compound & space group & system & functional & remark & top zone-centre optical mode [cm^-1] & experimental value \\
\hline
tetragonal Zr$_{2}$CuAs$_{4}$ & P$\bar{4}$m2 & under biaxial strain of -0.75% in the (001) plane & DFT-PBEsol & without LO-TO splitting & 248 & - \\
tetragonal LiNi$_{2}$P$_{2}$ & I4/mmm & biaxially strained by +4.5% in the (001) plane, cell otherwise fixed & DFT-PBEsol & without LO-TO splitting & 397 & - \\
monoclinic SrPdO$_{3}$ & C2/m & under biaxial strain of -1% in the (010) plane & DFT-r2SCAN & without LO-TO splitting & 624 & - \\
C49 ZrSi$_{2}$ & - & under an applied pressure of 9 GPa & DFT-PBEsol & without LO-TO splitting & 477 & - \\
orthorhombic HfTi$_{2}$Cu$_{2}$NiAl$_{3}$ & Amm2 & - & MACE-MPA-0 (machine-learned potential) & without LO-TO splitting & 346 & - \\
cubic CuPtAgAl & F$\bar{4}$3m & - & BLYP & without LO-TO splitting & 204 & - \\
NaClF6 & R-3 & - & DFT (LDA) & doubtful: it relaxed to a cell whose proportions differ from the given one's by over 8%; without LO-TO splitting & 589 & - \\
InGa2AsSb2 & P3m1 & -4.5% biaxial strain in the (10-10) plane, other dimensions held & DFT-HSE06 & without LO-TO splitting & 248 & - \\
hexagonal LaAg$_{5}$ & P6/mmm & - & PET-OMat-S (machine-learned potential) & without LO-TO splitting & 190 & - \\
CsLiTeO4 & F-43m & - & SevenNet-l3i5 (machine-learned potential) & without LO-TO splitting & 841 & - \\
trigonal ZrPtS$_{2}$Se$_{2}$ & P$\bar{3}$m1 & - & rVV10 & without LO-TO splitting & 309 & - \\
orthorhombic ScGaAl$_{2}$N$_{4}$ & Pmm2 & under biaxial strain of -1% in the (001) plane & DFT-r2SCAN & without LO-TO splitting & 721 & - \\
rhombohedral Ge$_{7}$Si$_{3}$ & R3m & - & DFT-PBEsol & without LO-TO splitting & 464 & - \\
tetragonal LaAgMgAl$_{4}$ & P4/mmm & at the lattice parameters of LaAgMgIn$_{4}$ & HSE12s & without LO-TO splitting & 216 & - \\
W2Ta3 & C2/m & - & SevenNet-0 (machine-learned potential) & without LO-TO splitting & 150 & - \\
rhombohedral Hf$_{2}$V$_{3}$Co & R$\bar{3}$m & +2% [11$\bar{2}$0] uniaxial strain & DFT-r2SCAN & without LO-TO splitting & 327 & - \\
Hg₅SSeTe₃ & R3m & +2% uniaxial strain along [0001] & SOGGA & without LO-TO splitting & 243 & - \\
cubic NiCuTe & F$\bar{4}$3m & - & DFT-PBEsol & without LO-TO splitting & 225 & - \\
trigonal ZnHgSe$_{2}$ & P3m1 & - & Stillinger-Weber (force field) & without LO-TO splitting & 321 & - \\
tetragonal Zr$_{2}$Sb$_{2}$S & I4/mmm & - & PET-MAD-S 1.6 (machine-learned potential) & doubtful: it relaxed to a cell whose proportions differ from the given one's by over 8%; without LO-TO splitting & 418 & - \\
trigonal W$_{2}$Mo$_{2}$S$_{7}$Se & P3m1 & under biaxial strain of -0.75% in the (0001) plane & rVV10 & without LO-TO splitting & 445 & - \\
rhombohedral PbSnSSe & R$\bar{3}$m & under biaxial strain of -2% in the (0001) plane & DFT-r2SCAN & without LO-TO splitting & 231 & - \\
NbTaAl2 & Cmmm & - & DFT-PBEsol & without LO-TO splitting & 335 & - \\
tetragonal WRh & P4/mmm & - & PET-OMAD-S (machine-learned potential) & without LO-TO splitting & 189 & - \\
cubic CrC & Fm$\bar{3}$m & - & DFT-PBEsol & without LO-TO splitting & 486 & - \\
NiS2 & Pnnm & on the lattice of NiSe2 & DFT-PBEsol & without LO-TO splitting & 339 & unstrained NiS2 (Pa-3): highest zone-centre phonon = 490 cm⁻¹ (Raman) \\
trigonal Ga$_{5}$Al$_{3}$P$_{5}$As$_{3}$ & P3m1 & - & DFT-PBEsol & without LO-TO splitting & 446 & - \\
cubic CsK$_{2}$Sb & Fm$\bar{3}$m & - & DFT-PBEsol & without LO-TO splitting & 110 & - \\
orthorhombic Pb$_{3}$CdTe$_{4}$ & Pmmm & biaxially strained by +2% in the (001) plane, cell otherwise fixed & PET-OMAD-S (machine-learned potential) & without LO-TO splitting & 108 & - \\
trigonal SrRu$_{2}$O$_{6}$ & P$\bar{3}$1m & under biaxial strain of -3% in the (0001) plane & PET-MAD-S 1.6+D3(BJ) (machine-learned potential) & without LO-TO splitting & 641 & unstrained SrRu2O6 (layered hexagonal, Ru honeycomb, P-31m): highest zone-centre phonon = 632.5 cm⁻¹ (powder, 300 K, polarized Raman) \\
trigonal BaSrAl$_{4}$O$_{8}$ & P$\bar{3}$1m & - & MACE-MPA-0 (machine-learned potential) & without LO-TO splitting & 911 & - \\
ZnSiN2 & I-42d & +2% biaxial strain in the (110) plane & DFT-HSE06 & without LO-TO splitting & 877 & - \\